{"compound": "Zr4TiS3Se7", "space_group": "No. 156", "method": "HSE06+D3(BJ)", "atomic volume [Å^3/atom]": 22.4}
{"compound": "Hf3Se2", "space_group": "No. 139", "system": "+1% uniaxial strain parallel to [110]", "method": "HSE06+D3(BJ)", "atomic volume [Å^3/atom]": 19.8}
{"compound": "MoTiC", "space_group": "No. 157", "method": "DFT (PBEsol)", "atomic volume [Å^3/atom]": 12.3}
{"compound": "NbAu3Se2Te2", "space_group": "No. 35", "method": "PET-OMAD-S (machine-learned potential)", "atomic volume [Å^3/atom]": 28.8}
{"compound": "cubic AlP", "system": "biaxial ε∥ = -1%, (110) plane", "method": "r2SCANh", "atomic volume [Å^3/atom]": 20.1}
{"compound": "KAgC2", "space_group": "P42/mmc", "method": "PET-OMat-S (machine-learned potential)", "atomic volume [Å^3/atom]": 26.4}
{"compound": "Na3H2F", "space_group": "No. 139", "method": "r2SCAN+D3(BJ)-ATM", "atomic volume [Å^3/atom]": 12.8}
{"compound": "AlCuO2", "space_group": "No. 12", "method": "hybrid DFT (HSE06)", "atomic volume [Å^3/atom]": 10.0, "observed": "AlCuO2 (R-3m): volume = 10.04 Å³/atom (diffraction)"}